Al8BC5 in R-3m, rhombohedral (under uniaxial strain of +1.6% in the [0001] direction, other dimensions fixed) was studied in GGA-PBEsol, where its energy relative to the unstrained cell equals 2.750 meV/atom and its uniaxial stress, positive in tension equals 4.706 GPa.
lead zinc sulfide (Pb2ZnS3) in P3m1, trigonal was studied in HSE06 hybrid DFT, where its calculated smallest direct gap equals 2.299 eV.
Within GGA-PBEsol, scandium indium gallium nitride (Sc3InGa2N6) in P3m1, trigonal is found to have a formation energy of -1.02 eV per atom.
AsO10P4Ta in Pc, monoclinic was studied in r2SCAN meta-GGA, where its volume equals 14.4 Å³ per atom.
Ba2ClP in R-3m, rhombohedral (under uniaxial strain of +1.6% in the [11-20] direction, other dimensions fixed) was studied in revPBE+D3(BJ), where its energy relative to the unstrained cell equals 1.529 meV/atom and its uniaxial stress, positive in tension equals 0.861 GPa.
O2SeSnTi in Pmm2, orthorhombic (external pressure of 10 GPa) was studied in GGA-PBEsol, where its lattice constant a equals 3.859 Å, its lattice constant b equals 4.837 Å, its lattice constant c equals 3.916 Å, its density equals 6.305 g/cm³, its mean distance to the nearest neighbour equals 2.150 Å and its shortest distance from Se to its first shell of neighbours equals 2.488 Å.
Within GGA-PBE, lanthanum silver oxide (LaAgO2) in P-6m2, hexagonal is found to have a volume of 18.4 Å³ per atom.
tantalum carbide (TaC) in P6_3/mmc, hexagonal (initial structure: NiAs type) was studied in SevenNet-0 (machine-learned potential), where its bulk modulus equals 269 GPa. Experiment gives TaC (Fm-3m) a bulk modulus of 330 GPa.
ordered InP0.5Sb0.5 in P-4m2, tetragonal was studied in SevenNet-l3i5 (machine-learned potential), where its bulk modulus equals 44 GPa.
indium lead telluride (InPb4Te5) in I4/mmm, tetragonal (-3% uniaxial deformation along [100]) was studied in vdW-DF-cx (remark: doubtful: the k-mesh, or the interpolation on it, may be too coarse), where its density of states within about 0.2 eV of the Fermi level equals 0.167 states/eV per atom.
Ni4GeSi3 in Pm was studied in optB88-vdW (remark: doubtful: it includes the strain energy of another functional's geometry), where its formation energy equals -0.34 eV per atom.
Within GGA-PBE, FeTeS in Pmn21 (+6.75% shear strain between [001] and [100]) is found to have a lowest optical phonon at the zone centre (negative if imaginary) of 120.4 cm⁻¹.
cadmium tin oxide (CdSn3O4) in P4mm, tetragonal was studied in r2SCAN+rVV10, where its electron effective mass equals 0.91 electron masses.
manganese zinc selenide (MnZnSe2) in P3m1, trigonal (under biaxial strain of -0.8% in the (11-20) plane) was studied in GGA-PBEsol, where its largest spin moment on one atom equals 4.176 μB, its energy relative to the unstrained cell equals 0.941 meV/atom and its mean in-plane stress, positive in tension equals -0.683 GPa.
GaZn in P-6m2 was studied in GGA-PBEsol, where its lowest optical phonon at the zone centre (negative if imaginary) equals 41.51 cm⁻¹.
hafnium molybdenum nitride (Hf3MoN4) in Imm2, orthorhombic was studied in PET-OMat-S (machine-learned potential) (remark: without LO-TO splitting), where its highest zone-center phonon equals 629 cm⁻¹.
lanthanum hexaboride (LaB6) in Pm-3m, cubic (external pressure of 2.5 GPa) was studied in PET-MAD-S 1.6 (machine-learned potential), where its volume equals 10.2 Å³ per atom. In the lab, LaB6 (Pm-3m) at ambient pressure shows a volume of 10.26 Å³/atom (diffraction).
Within TASK, tausonite (strontium titanate) (external pressure of 4.5 GPa) (remark: doubtful) is found to have a hole mass (harmonic mean over directions) of 1.164 m_e.
ordered Sn0.25Ge0.75Se in C2/m, monoclinic was studied in WC, where its volume equals 23.4 Å³ per atom.
Within GGA-PBEsol, thorium platinum germanide (ThPt2Ge2) in P4/nmm, tetragonal is found to have a volume of 18.7 Å³ per atom.
S2Te2VW in P3m1, trigonal (under biaxial strain of +3% in the (0001) plane) was studied in GGA-PBE, where its magnetic moment equals 0.12 μB per atom.
In3Al3N5P in P3m1 (+2.4% biaxial strain in the (0001) plane) was studied in r2SCAN meta-GGA, where its density of states within about 0.4 eV of the Fermi level equals 0.061 states/eV per atom and its mean in-plane stress, positive in tension equals 5.382 GPa.
Within PBE+D3(BJ), tungsten disulfide (WS2) in P6_3/mmc, hexagonal (under uniaxial strain of +1.5% in the [1-100] direction, other dimensions fixed) is found to have a mean distance to the nearest neighbour of 2.409 Å, a shortest distance from W to its first shell of neighbours of 2.409 Å and a longest distance from W to its first shell of neighbours of 2.419 Å.
niobium phosphide (NbP) in P-6m2, hexagonal was studied in GGA-PBE, where its density of states within about 0.2 eV of the Fermi level equals 0.264 states/eV per atom and its mean Fermi velocity equals 3.104 10⁵ m/s.